{"compound": "Mg5Sn4Bi", "space_group": "#123", "method": "r²SCAN", "reflectance dip wavelength [nm]": 450, "R_min at the reflectivity dip [%]": 67}
{"compound": "GdMgFe2O6", "space_group": "P1", "method": "HSE06", "calculated direct band gap [eV]": 1.32}
{"compound": "Sc5NiRh4", "space_group": "P4/mmm", "method": "r²SCAN", "colour parameter L*": 71, "CIELAB a* (+ red, − green)": 10, "b* (CIELAB color)": 16, "C* value in CIELAB color space": 20}
{"compound": "Ni4GaGe3", "space_group": "#8", "method": "r²SCAN", "DOS(EF) [per eV per atom]": 0.44}
{"compound": "LaCo2Cu", "space_group": "R-3m", "method": "r²SCAN", "formation enthalpy [eV/atom]": 0.03}
{"compound": "CaPdP", "space_group": "#26", "method": "HSE06", "calculated direct band gap [eV]": 0.50, "calculated band gap with SOC [eV]": 0.41, "calculated smallest direct gap including spin–orbit coupling (SOC) [eV]": 0.45}
{"compound": "Mg3CuAl3Si2", "space_group": "#189", "method": "r²SCAN", "remark": "metallic, and in good metals electrons carry most of the heat", "electronic heat conductivity λe at 300 K by the Wiedemann–Franz–Lorenz law [W m-1 K-1]": 37, "B/G ratio": 1.57, "compressional wave velocity [km s⁻¹]": 7.14, "transverse wave speed cT [km s⁻¹]": 4.19, "Debye sound velocity vD [km s⁻¹]": 4.64, "Debye temperature (ΘD) [K]": 540, "minimum lattice thermal conductivity [W m-1 K-1]": 1.3}
{"compound": "Ba2LaAlS5", "space_group": "Cmc21", "method": "r2SCAN+rVV10", "shear modulus μ [GPa]": 22.2, "Young's modulus E [GPa]": 57.1, "ν": 0.29, "theoretical density [g/cc]": 4.07, "hydrostatic bulk modulus [GPa]": 43.3, "AU": 0.93}
{"compound": "ZrCuSn", "space_group": "#194", "method": "r²SCAN", "minimum copper–tin bond distance d_min [angstrom]": 2.57, "minimum zirconium–copper bond distance d_min [angstrom]": 3.04}
{"compound": "TiMnCo2Ir2Ga2", "space_group": "#115", "method": "r²SCAN", "formation enthalpy [eV/atom]": -0.58}
{"compound": "Ca2SnI6", "space_group": "#162", "method": "r2SCAN+rVV10", "electron effective mass [m0]": 1.20}
{"compound": "Li2W2O7 (lithium ditungstate)", "space_group": "#2", "method": "GW (G0W0 from r2SCAN)", "calculated energy band gap [eV]": 5.98, "expt.": "optical gap 4.03 eV (powder, absorption onset in UV-Vis diffuse reflectance)"}